Q: What does DFT (r2SCAN) give for calcite calcium carbonate (at 20 GPa)?
A: The computed band gap Eg is 5.79 eV.

Task: estimate the DFT-PBEsol result for thallium bismuth telluride (space group R3̄m).
Answer: isotropic shear modulus μ (Hill approximation) 20.94 GPa, E_Hill 52.39 GPa, elastic stiffness constant C11 68.77 GPa, elastic stiffness constant C12 16.98 GPa and elastic stiffness constant C13 26.09 GPa

Task: estimate the DFT-PBEsol result for tantalum (space group Im3̄m) (+1% biaxial strain in the (001) plane).
Answer: calculated density 16.87 g/cm³, average nearest-neighbor distance 2.850 angstrom, minimum distance from Ta to its nearest neighbors 2.850 angstrom, longest Ta–neighbour distance in the first coordination sphere 2.850 angstrom and strain perpendicular to the (001) plane -1.226 %
In the lab, unstrained Ta (Im-3m) shows a density of 16600 kg/m³ (at STP).

Q: What does PET-OMAD-S (machine-learned potential) give for Ca₃PbSe₄ (space group Pm3̄m)?
A: The vt (polycrystal) is 2.391 km s⁻¹ and the Debye temperature ΘD from the average sound velocity is 266.4 K.

Task: estimate the DFT (r2SCAN) result for AlB₂N₂P (space group P3m1) (-2% biaxial strain in the (0001) plane).
Answer: ΔE vs. the undeformed cell 12.24 meV/atom and average in-plane stress (tensile positive) -10.22 GPa

Task: estimate the DFT-PBEsol result for fcc titanium (+1.6% biaxial strain in the (111) plane).
Answer: phonon contribution to the basal-plane electrical resistivity at room temperature 37.89 uOhm cm, e-ph resistivity at room temperature (I ∥ c) 38.99 uOhm cm, EPC constant λ 1.175 and electronic mean free path ℓ at room temperature 1.585 nm
As measured, unstrained Ti (P63/mmc) has a resistivity of 48 μΩ cm (single crystal, along c, 273 K) and an electron–phonon coupling constant of 0.38 (empirical, from tunnelling, Tc and specific heat). As measured, unstrained Ti (hexagonal, P63/mmc) has a resistivity of 45.4 μΩ cm (single crystal, in the basal plane, 298 K).

Task: estimate the DFT (LDA) result for niobium (space group Im3̄m).
Answer: N(E) within ~0.4 eV of EF 1.332 states/eV per atom, orientationally averaged unscreened plasma frequency 9.521 eV and orientation-averaged ρλ product 3.813 10⁻¹⁶ Ω m²
Measurements on it find a plasma energy of 7.91 eV (from infrared Drude fit, optical) and a product of resistivity and mean free path of 3.7 10⁻¹⁶ Ω m² (the empirical constant of Goodman and Kuhn).

Q: What does PET-MAD-S 1.6 (machine-learned potential) give for ordered Hf₀.₅Ti₀.₅N (space group P4/mmm) (1 + 1 superlattice)?
A: The volume per atom is 10.7 A^3/atom.